Simulation summary

As measured, YNbO4 (C2/c) has a band gap of 4.55 eV (monoclinic fergusonite, powder, UV-vis diffuse reflectance). fergusonite YNbO4 (space group C2/c) was studied in r2SCANh, where its calculated smallest direct gap equals 5.219 eV.
P (space group Pa-3, cubic) (at 3 GPa) was studied in rev-vdW-DF2 (remark: doubtful), where its density of states within about 0.4 eV of the Fermi level equals 0.382 states/eV per atom.
Sr3N2 (space group C2/m, monoclinic) (-1.5% uniaxial strain along [100]) was studied in r²SCAN, where its volume equals 21.3 Å³/atom.
Within MACE-MPA-0 (machine-learned potential), SrSnF6 (space group R-3m, rhombohedral) (remark: without LO-TO splitting) is found to have a top optical phonon of 569 cm-1.
As measured, YbVO4 (I41/amd) has a volume of 12.87 Å³/atom (diffraction). YbVO4 (space group I41/amd, tetragonal) was studied in r²SCAN, where its volume equals 12.7 Å³/atom.
Within HSEsol, ordered Rb0.5K0.5C (space group Pmmn, orthorhombic) is found to have a calculated band gap of 4.80 eV.
Cu4Zr2Te5S (space group Cm, monoclinic) (+4.5% biaxial strain in the (001) plane) was studied in PBEsol, where its energy relative to the unstrained cell equals 26.15 meV/atom and its mean in-plane stress, positive in tension equals 3.780 GPa.
Within PBEsol, In8As3Sb5 (space group C222) is found to have a volume of 25.1 Å³/atom.